First-principles data

When a neutral Ir vacancy defect in Sr2CaLaIr (P4/mmm) (30-atom cell) is calculated with HSE06 hybrid DFT, the density of states N(E) averaged over approximately E_F ± 0.4 eV is 0.753 states/eV per atom. When AuCu4 (I4/mmm) is calculated with OFR2 (remark: doubtful: it includes the strain energy of another functional's geometry), the formation energy per atom is 0.01 eV per atom. When a neutral Sb interstitial in NpSbSe (P4/nmm) (24-atom cell) is calculated with DFT (PBEsol), the density of states N(E) averaged over approximately E_F ± 0.4 eV is 1.986 states/eV per atom, the DOS spin polarization near E_F is 86.34 %, the cell spin magnetic moment is 29.36 μB and the max. atomic spin moment m_s is 3.504 μB. We ran DFT (PBEsol) on BaCdS2 (Pnma) and found that its unit-cell parameter a is 7.172 angstrom, its length of lattice vector b is 4.156 angstrom, its lattice constant c is 13.77 angstrom, its theoretical density is 5.078 g/cc, its average nearest-neighbor distance ⟨d_NN⟩ is 2.655 angstrom and its shortest interatomic contact is 2.486 angstrom. In the lab, it shows a = 7.278, b = 4.167, c = 13.919 Å (diffraction, on the paper's own axes). We ran r2SCAN meta-GGA on a neutral Ni vacancy defect (site 3 of 4) in TaNi9Sb2 (P4/mmm) (48-atom cell, from the pure elements) and found that its E_f is 0.34 eV. When Ag2BiO4 (I41/a) is calculated with DFT (PBEsol) (remark: doubtful), the formation energy per atom is -0.55 eV per atom. When MgLu3Rh3ZnCu (Pm) is calculated with BEEF-vdW (remark: doubtful: it includes the strain energy of another functional's geometry), the formation energy per atom is -0.63 eV per atom. When a neutral Sc vacancy defect (13-fold site) in Sc3PtC (Imma) (30-atom cell, from the pure elements) is calculated with PET-OMAD-S (machine-learned potential) (remark: doubtful: a label or description may not fit the structure that was computed), the E_f is 3.77 eV. We ran SCAN+rVV10 on a (110) film of CrIr4 (about 8 Å thick ({210} on the underlying cubic axes), with Co for the outermost Ir) and found that its density of states N(E) averaged over approximately E_F ± 0.2 eV is 0.855 states/eV per atom, its DOS spin polarization near E_F is 21.38 % and its max. atomic spin moment m_s is 2.286 μB. We ran PET-OMat-S (machine-learned potential) on a neutral Hf vacancy (site 3 of 3) in ScHf5N6 (C2/m) (36-atom cell, from the pure elements) and found that its E_f is 2.18 eV. We ran r2SCAN meta-GGA on a neutral Mg vacancy defect in CaMg2La (Fm-3m) (32-atom cell) and found that its average outward displacement of the defect's nearest neighbors is -0.014 angstrom and its maximum host-atom displacement is 0.085 angstrom. We ran DFT (PBEsol) on Mg8ScPt6(0001) (R-3) (10.8 Å film) and found that its γ_surf is 0.98 J/m2. When Ta6W2SeSTe14 (Pm) is calculated with r²SCAN+rVV10, the formation energy per atom is -0.35 eV per atom. We ran BEEF-vdW on As replacing O in Li2O (Pnma) (1 in 16) and found that its cell spin magnetic moment is 0.999 μB and its max. atomic spin moment m_s is 0.323 μB. When Ba4Rh2AuZn (P-6m2) is calculated with r²SCAN+rVV10, the cell volume per atom is 37.0 Å³/atom. We ran r2SCAN meta-GGA on a neutral Sn interstitial in Sn3Ge8Si (Cm) (36-atom cell, from the pure elements) (remark: doubtful) and found that its E_f is 3.08 eV.